formula & symmetry & case & theory & remark & result & observed \\
\hline
ZrSeS$_2$ & - & two-dimensional crystal & HSE06@PBE & - & computed width of the largest electronic gap close to E$_F$ 1.899 eV; computed E$_{LUMO}$ − E$_{HOMO}$ 1.899 eV & - \\
cubic Laves phase YIr$_2$ & - & neutral antisite iridium on the yttrium sublattice, 24-atom simulation cell & LAK & - & density of states N(E) averaged over approximately E$_F$ ± 0.4 eV 0.753 states/eV per atom & - \\
CdO (cadmium oxide) & Fm$\bar{3}$m & - & WC & - & density of states N(E) averaged over approximately E$_F$ ± 0.2 eV 0.246 states/eV per atom; mean magnitude of the group velocity on the Fermi surface 2.266 10⁵ m/s & - \\
Ge4S2TeSe & Pc & - & rev-vdW-DF2 & - & E$_f$ -0.3 eV atom⁻¹ & - \\
Mg$_3$Se$_2$S & Cmc2$_1$ & (010)-oriented surface, 10.8-Å-thick slab & HSE06@PBE & - & computed band gap 3.7 eV & - \\
Na$_2$ZnHfO$_4$ & C2/m & (010)-oriented surface, 6.3-Å-thick slab & PBEsol & - & E$_{vac}$ − E$_{CBM}$ 2.7 eV & - \\
SnPbGe$_2$Si$_2$ & P1 & - & PBE & doubtful: it includes the strain energy of another functional's geometry & SnGeSi–PbGeSi mixing energy (Ima2 endmembers as reference) 15.05 meV atom⁻¹ & - \\
CaBe$_2$Ge$_2$ & P4/nmm & (100)-oriented surface, 10.1-Å-thick slab & LDA & - & electron work function 4.3 eV & - \\
CoAuSe$_4$ & P2$_1$/c & (010)-oriented surface, 9.0-Å-thick slab & PBE & - & mean distance to the closest neighbouring atom 2.423 Å; slab thickness d between the centres of the outermost atoms 7.627 Å; smallest interatomic separation 2.307 Å & - \\
VMoGe$_4$ & P2$_1$/m & (010)-oriented surface, 6.9-Å-thick slab & PBE & - & surface energy per unit area 1.6 J/m² & - \\
L12 TaCo3 & Pm-3m & Sc substituting for Ta, 1 in 8 & PBEsol & - & unit-cell parameter a 3.593 Å; average distance from the dopant site to its 12 nearest neighbors 2.566 Å; change in average atomic volume 0.282 % & - \\
ordered W$_{0.5}$Mo$_{0.5}$S$_2$ & Cm & two-dimensional crystal, thickness 1 layer & PBE+D3(BJ) & - & mean distance to the closest neighbouring atom 2.405 Å; thickness between the outermost atoms 3.143 Å; unit-cell parameter a 3.156 Å; lattice parameter b 5.467 Å & - \\
ZnSnN$_2$ (zinc tin nitride) & R3m & (11$\bar{2}$0)-oriented surface, 6.8-Å-thick slab & HSE06 & - & ionization potential (IP) 5.9 eV & - \\
Na3Bi & Fm-3m & - & r2SCAN+rVV10 & doubtful: it includes the strain energy of another functional's geometry & E$_f$ -0.5 eV atom⁻¹ & Na3Bi (P63/mmc): formation enthalpy -180 kJ/mol (powder, experimental enthalpy quoted from thermochemical tables) \\
Re$_2$Cr & P$\bar{3}$m1 & (0001)-oriented surface, 13.1-Å-thick slab & PW91 & doubtful & density of states N(E) averaged over approximately E$_F$ ± 0.2 eV 1.044 states/eV per atom & - \\
SrCu$_2$O$_3$ & Pmmn & - & PBE & doubtful & unit-cell parameter c 3.581 Å & - \\
PbZnSSe & P3m1 & (11-20) surface, 5.9 Å film & HSE06 & doubtful: the cells may differ in a second way, such as a distortion that only some of them made, so their differences needn't come from the stated change & computed E$_g$^dir 2.399 eV & - \\
ordered Cd$_{0.5}$Hg$_{0.5}$Br$_2$ & - & two-dimensional crystal & PBEsol & - & ionization potential (IP) 7.1 eV & - \\
TaWS$_3$Se & P3m1 & neutral antisite tungsten on the tantalum sublattice, 24-atom simulation cell & r2SCAN+D3(BJ) & doubtful & density of states N(E) averaged over approximately E$_F$ ± 0.4 eV 0.245 states/eV per atom & - \\
NiSnAs$_2$ & R3m & (11$\bar{2}$0)-oriented surface, 6.0-Å-thick slab & PBE & - & E$_{vac}$ − E$_{CBM}$ 4.5 eV & - \\
Sc2AlN3 & - & (10-10) film, about 8 Å thick ({211} on the underlying cubic axes), with Lu for the outermost Sc & PBE & - & ionization potential (IP) 3.4 eV & - \\
Y$_2$AlSi$_2$ & Immm & (100)-oriented surface, 4.1-Å-thick slab & PBEsol & - & electron work function 3.6 eV & - \\
InSb (indium antimonide) & - & neutral antisite indium on the antimony sublattice, 32-atom simulation cell & PBEsol & doubtful: the moment doesn't fit the electron count, so bands are partly filled on this k-mesh & net spin magnetic moment per cell 0.915 Bohr magnetons; maximum local spin moment 0.096 Bohr magnetons & - \\
Mg$_3$ZnSeS$_3$ & Pm$\bar{3}$m & - & PBEsol & - & compression modulus 79 GPa & - \\
Ru$_3$Ga$_4$ & P$\bar{1}$ & neutral vacant gallium site (7-fold site), 35-atom simulation cell & PBEsol & - & mean outward relaxation of the nearest neighbours around the defect -0.051 Å; maximum host-atom displacement 0.214 Å & - \\
Ag$_2$PdSn & Pmmn & - & LDA & - & E$_f$ -0.2 eV atom⁻¹ & - \\
Cs5ClBr4 & I4/m & (100) surface, 5.6 Å film & PBEsol & - & E$_{vac}$ − E$_{CBM}$ 1.3 eV & - \\
Mo3TeSe5 & - & sheet & HSE06@PBE & doubtful & E$_{vac}$ − E$_{CBM}$ 3.6 eV & - \\
ZnO & F-43m & (110) surface, 4.9 Å film & PBE0@PBE & - & computed E$_g$^dir 3.901 eV & bulk ZnO (zinc blende, F-43m): band gap 3.27 eV \\
In$_2$Y$_3$Al$_3$N$_8$ & Pm & - & PBEsol & - & computed band gap 0.9 eV & - \\
rutile hafnia & - & (001)-oriented surface, 6.4-Å-thick slab & PBEsol & - & ionization potential (IP) 6.5 eV & - \\
K$_2$TaNbO$_6$ & P4mm & neutral vacant oxygen site (next to 1 Ta), relative to the pure elements, supercell of 30 atoms & MACE-MPA-0 (machine-learned potential) & - & defect formation energy 4.9 eV & - \\